Computed values

vdW-DF-cx run on δ-niobium nitride finished: isotropic shear modulus = 137 GPa, isotropic Young's modulus = 362 GPa, isotropic Poisson's ratio = 0.318, elastic constant C11 = 736 GPa, elastic constant C12 = 129 GPa, elastic constant C13 = 129 GPa [lab value: shear modulus = 165 GPa (Voigt average of elastic constants measured by neutron scattering), Young's modulus = 360 GPa (cubic, 298 K), Poisson's ratio = 0.26 (sound velocity), C11 = 608 GPa (295 K, neutron scattering), C12 = 134 GPa (295 K, neutron scattering)]
revTPSS run on epsilon-FeSi (P213) finished: isotropic shear modulus = 167 GPa, isotropic Young's modulus = 408 GPa, isotropic Poisson's ratio = 0.224, elastic constant C11 = 451 GPa, elastic constant C12 = 145 GPa, elastic constant C13 = 145 GPa [lab value: shear modulus = 116.5 GPa (ultrasonic interferometry with synchrotron X-rays), Young's modulus = 310 GPa, C11 = 316.7 GPa (single crystal, 300 K), C12 = 113 GPa (single crystal, 300 K)]
r2SCAN run on chromium aluminum carbide MAX phase (P6₃/mmc) finished: isotropic shear modulus = 134 GPa, isotropic Young's modulus = 317 GPa, isotropic Poisson's ratio = 0.183, elastic constant C11 = 347 GPa, elastic constant C12 = 64.6 GPa, elastic constant C13 = 82.9 GPa [lab value: shear modulus = 116 GPa (sample of density 5.1 g/cm3), Young's modulus = 288 GPa (sample of density 5.1 g/cm3), Poisson's ratio = 0.2]
vdW-DF-cx run on tetragonal indium (I4/mmm) finished: isotropic shear modulus = 8.54 GPa, isotropic Young's modulus = 24.0 GPa, isotropic Poisson's ratio = 0.408, elastic constant C11 = 66.4 GPa, elastic constant C12 = 26.4 GPa, elastic constant C13 = 38.7 GPa [lab value: shear modulus = 3.63 GPa (A6 (tetragonal)), Young's modulus = 10.79 GPa (tetragonal), Poisson's ratio = 0.45 (tetragonal), C11 = 44.5 GPa (single crystal, 293 K), C12 = 40 GPa (single crystal), C13 = 41.51 GPa (tetragonal, single crystal, 300 K, adiabatic)]
optB86b-vdW run on Co3Al2Si3O12 (Ia-3d) finished: isotropic shear modulus = 87.7 GPa, isotropic Young's modulus = 226 GPa, isotropic Poisson's ratio = 0.287, elastic constant C11 = 298 GPa, elastic constant C12 = 116 GPa, elastic constant C13 = 116 GPa
optB88-vdW run on orthorhombic B1 Fe1 O4 Pb1 (Pnma) finished: isotropic shear modulus = 38.5 GPa, isotropic Young's modulus = 98.7 GPa, isotropic Poisson's ratio = 0.281, elastic constant C11 = 76.2 GPa, elastic constant C12 = 37.8 GPa, elastic constant C13 = 67.6 GPa
PBE0 run on LuMnO3 (P63cm) finished: isotropic shear modulus = 83.6 GPa, isotropic Young's modulus = 217 GPa, isotropic Poisson's ratio = 0.296, elastic constant C11 = 244 GPa, elastic constant C12 = 122 GPa, elastic constant C13 = 132 GPa
BLYP run on L10 NbIr finished: isotropic shear modulus = 89.4 GPa, isotropic Young's modulus = 238 GPa, isotropic Poisson's ratio = 0.328, elastic constant C11 = 375 GPa, elastic constant C12 = 134 GPa, elastic constant C13 = 168 GPa [lab value: Young's modulus = 268 GPa (L1_0)]
revPBE+D3 run on tetragonal bismuth copper oxyselenide (P4/nmm) finished: isotropic shear modulus = 39.2 GPa, isotropic Young's modulus = 103 GPa, isotropic Poisson's ratio = 0.311, elastic constant C11 = 156 GPa, elastic constant C12 = 73.5 GPa, elastic constant C13 = 68.1 GPa [lab value: Young's modulus = 76.5 GPa (tetragonal, ZrSiCuAs type), Poisson's ratio = 0.25 (298 K)]
PBE+D3 run on cubic gadolinium gallium garnet (Ia3̄d) finished: isotropic shear modulus = 78.6 GPa, isotropic Young's modulus = 202 GPa, isotropic Poisson's ratio = 0.288, elastic constant C11 = 258 GPa, elastic constant C12 = 109 GPa, elastic constant C13 = 109 GPa [lab value: shear modulus = 88 GPa (garnet, single crystal, average from measured elastic constants, Brillouin scattering), Young's modulus = 225 GPa (garnet, single crystal, average from measured elastic constants, Brillouin scattering), Poisson's ratio = 0.28 (garnet, single crystal), C11 = 285.9 GPa (garnet, single crystal, 293 K, sample labelled [110]), C12 = 116.01 GPa (garnet, single crystal, 293 K)]
rev-vdW-DF2 run on galena (lead(II) sulfide) (Fm3̄m) finished: isotropic shear modulus = 31.6 GPa, isotropic Young's modulus = 80.0 GPa, isotropic Poisson's ratio = 0.265, elastic constant C11 = 140 GPa, elastic constant C12 = 14.9 GPa, elastic constant C13 = 14.9 GPa [lab value: shear modulus = 32.6 GPa (galena, isotropic mean value for mineral), Young's modulus = 71.5 GPa (galena), Poisson's ratio = 0.28 (rock salt, ultrasonic sound velocity), C11 = 127 GPa (galena, single crystal, 298 K), C12 = 29.8 GPa (300 K)]
AM05 run on SmAlO3 (Pnma) finished: isotropic shear modulus = 116 GPa, isotropic Young's modulus = 290 GPa, isotropic Poisson's ratio = 0.246, elastic constant C11 = 286 GPa, elastic constant C12 = 107 GPa, elastic constant C13 = 117 GPa [lab value: shear modulus = 123 GPa (perovskite, isotropic aggregate value)]
BLYP run on spinel tin nitride (Fd3̄m) finished: isotropic shear modulus = 88.8 GPa, isotropic Young's modulus = 219 GPa, isotropic Poisson's ratio = 0.233, elastic constant C11 = 215 GPa, elastic constant C12 = 97.8 GPa, elastic constant C13 = 97.8 GPa [lab value: shear modulus = 64 GPa (γ, spinel, nanoindentation)]
r2SCAN+U+rVV10 run on TiOCl (Pmmn) finished: isotropic shear modulus = 28.3 GPa, isotropic Young's modulus = 69.6 GPa, isotropic Poisson's ratio = 0.227, elastic constant C11 = 106 GPa, elastic constant C12 = 34.9 GPa, elastic constant C13 = 18.7 GPa
PBE run on rhombohedral BiFeO3 (R3c) finished: isotropic shear modulus = 27.3 GPa, isotropic Young's modulus = 74.5 GPa, isotropic Poisson's ratio = 0.368, elastic constant C11 = 193 GPa, elastic constant C12 = 109 GPa, elastic constant C13 = 41.7 GPa [lab value: C11 = 215 GPa (by acoustic pump-probe spectroscopy, on a single crystal)]
BEEF-vdW run on orthorhombic chrome carbide (Pnma) finished: isotropic shear modulus = 170 GPa, isotropic Young's modulus = 433 GPa, isotropic Poisson's ratio = 0.271, elastic constant C11 = 480 GPa, elastic constant C12 = 216 GPa, elastic constant C13 = 226 GPa [lab value: shear modulus = 182 GPa (polycrystal, ultrasonic interferometry), Young's modulus = 380 GPa (orthorhombic), Poisson's ratio = 0.22 (orthorhombic)]
PBEsol run on BaMnF4 (Cmc21) finished: isotropic shear modulus = 21.8 GPa, isotropic Young's modulus = 57.9 GPa, isotropic Poisson's ratio = 0.332, elastic constant C11 = 136 GPa, elastic constant C12 = 41.4 GPa, elastic constant C13 = 59.9 GPa
rev-vdW-DF2 run on trigonal slaked lime (P3̄m1) finished: isotropic shear modulus = 22.7 GPa, isotropic Young's modulus = 56.6 GPa, isotropic Poisson's ratio = 0.246, elastic constant C11 = 105 GPa, elastic constant C12 = 32.1 GPa, elastic constant C13 = 11.6 GPa [lab value: shear modulus = 20.9 GPa (single crystal, Brillouin scattering), Young's modulus = 51.4 GPa (single crystal, Brillouin scattering), Poisson's ratio = 0.305, C11 = 102 GPa (portlandite, single crystal, Brillouin spectroscopy), C12 = 32.1 GPa (single crystal, Brillouin scattering), C13 = 8.4 GPa (portlandite, single crystal, Brillouin spectroscopy)]
optB86b-vdW run on C15 yttrium dialuminide finished: isotropic shear modulus = 63.2 GPa, isotropic Young's modulus = 151 GPa, isotropic Poisson's ratio = 0.196, elastic constant C11 = 178 GPa, elastic constant C12 = 35.4 GPa, elastic constant C13 = 35.4 GPa [lab value: C11 = 171 GPa]
vdW-DF2 run on CuAl2-type Zr₂Ni finished: isotropic shear modulus = 15.3 GPa, isotropic Young's modulus = 43.8 GPa, isotropic Poisson's ratio = 0.433, elastic constant C11 = 143 GPa, elastic constant C12 = 115 GPa, elastic constant C13 = 84.4 GPa [lab value: C11 = 154.77 GPa (single crystal, 293 K), C12 = 128.2 GPa (single crystal, 293 K), C13 = 85.7 GPa (single crystal, 293 K); Zr2Ni (I4/mcm): Young's modulus = 76.82 GPa (polycrystal, film, nanoindentation)]
PBE0 run on Zr₂InC MAX phase (P6₃/mmc) finished: isotropic shear modulus = 92.3 GPa, isotropic Young's modulus = 224 GPa, isotropic Poisson's ratio = 0.214, elastic constant C11 = 275 GPa, elastic constant C12 = 71.4 GPa, elastic constant C13 = 60.5 GPa
PBEsol run on α-iron(III) oxide (R3̄c) finished: isotropic shear modulus = 75.3 GPa, isotropic Young's modulus = 198 GPa, isotropic Poisson's ratio = 0.311, elastic constant C11 = 284 GPa, elastic constant C12 = 129 GPa, elastic constant C13 = 117 GPa [lab value: shear modulus = 91 GPa, Young's modulus = 200 GPa (hematite, approximate), Poisson's ratio = 0.27 (hematite, approximate), C11 = 355.9 GPa (single crystal, 298 K, ultrasonic)]
r2SCAN run on monoclinic CaSi₂O₅ finished: isotropic shear modulus = 76.4 GPa, elastic constant C12 = 91.4 GPa, elastic constant C13 = 95.5 GPa, elastic constant C33 = 380 GPa, elastic constant C44 = 28.3 GPa, elastic constant C66 = 97.5 GPa
PBE0 run on hexagonal titanium silicon carbide (P6₃/mmc) finished: isotropic shear modulus = 162 GPa, isotropic Young's modulus = 385 GPa, isotropic Poisson's ratio = 0.191, elastic constant C11 = 414 GPa, elastic constant C12 = 96.1 GPa, elastic constant C13 = 112 GPa [lab value: shear modulus = 139 GPa, Young's modulus = 320 GPa, Poisson's ratio = 0.192]
BLYP run on α-Sn (Fd-3m) finished: isotropic shear modulus = 18.3 GPa, isotropic Young's modulus = 45.1 GPa, isotropic Poisson's ratio = 0.234, elastic constant C11 = 45.8 GPa, elastic constant C12 = 19.6 GPa, elastic constant C13 = 19.6 GPa [lab value: C11 = 69 GPa (cubic, single crystal), C12 = 29.3 GPa (inelastic neutron scattering); Sn (I41/amd): Young's modulus = 45 GPa (approximate), Poisson's ratio = 0.33 (293 K, annealed); Sn (body-centred tetragonal, I41/amd): shear modulus = 19 GPa]
vdW-DF-cx run on C14 TiCr₂ (P6₃/mmc) finished: isotropic shear modulus = 73.4 GPa, isotropic Young's modulus = 197 GPa, isotropic Poisson's ratio = 0.345, elastic constant C11 = 333 GPa, elastic constant C12 = 152 GPa, elastic constant C13 = 158 GPa
HSEsol run on alpha-beryllium hydride finished: isotropic shear modulus = 28.0 GPa, isotropic Young's modulus = 63.3 GPa, isotropic Poisson's ratio = 0.130, elastic constant C11 = 54.4 GPa, elastic constant C12 = 2.6 GPa, elastic constant C13 = 3.4 GPa
r2SCAN+rVV10 run on bixbyite yttria finished: isotropic shear modulus = 65.9 GPa, isotropic Young's modulus = 173 GPa, isotropic Poisson's ratio = 0.311, elastic constant C11 = 225 GPa, elastic constant C12 = 116 GPa, elastic constant C13 = 116 GPa [lab value: shear modulus = 65.5 GPa (cubic, polycrystal, 298 K, resonance), Young's modulus = 173 GPa, Poisson's ratio = 0.3 (cubic, 293 to 1273 K), C11 = 233 GPa (cubic, single crystal, 298 K), C12 = 112.4 GPa (single crystal, 295 K, Brillouin spectroscopy)]
optB88-vdW run on hexagonal C1 In1 Ti2 (P6₃/mmc) finished: isotropic shear modulus = 96.7 GPa, isotropic Young's modulus = 233 GPa, isotropic Poisson's ratio = 0.203, elastic constant C11 = 283 GPa, elastic constant C12 = 68.7 GPa, elastic constant C13 = 57.0 GPa
BEEF-vdW run on YbP (Fm-3m) finished: isotropic shear modulus = 36.2 GPa, isotropic Young's modulus = 90.7 GPa, isotropic Poisson's ratio = 0.254, elastic constant C11 = 153 GPa, elastic constant C12 = 15.8 GPa, elastic constant C13 = 15.8 GPa [lab value: C11 = 270.3 GPa (NaCl structure, single crystal, Brillouin scattering), C12 = 150.4 GPa (NaCl structure, single crystal, Brillouin scattering)]
RPBE run on hcp Re (P63/mmc) finished: isotropic shear modulus = 169 GPa, isotropic Young's modulus = 439 GPa, isotropic Poisson's ratio = 0.295, elastic constant C11 = 597 GPa, elastic constant C12 = 263 GPa, elastic constant C13 = 208 GPa [lab value: shear modulus = 180 GPa (polycrystal), Young's modulus = 460 GPa (hcp, 293 K, in tension), Poisson's ratio = 0.26 (hcp), C11 = 618.2 GPa (hexagonal, single crystal, 298 K), C12 = 275.3 GPa (hexagonal, single crystal, 298 K), C13 = 195.9 GPa (hexagonal, single crystal, 293 K, ultrasonic)]
revTPSS run on δ-tungsten carbide finished: isotropic shear modulus = 298 GPa, isotropic Young's modulus = 719 GPa, isotropic Poisson's ratio = 0.205, elastic constant C11 = 735 GPa, elastic constant C12 = 244 GPa, elastic constant C13 = 183 GPa [lab value: shear modulus = 282 GPa (hexagonal), Young's modulus = 710 GPa, Poisson's ratio = 0.22 (hexagonal), C11 = 720 GPa (single crystal), C12 = 254 GPa (single crystal), C13 = 267 GPa (single crystal)]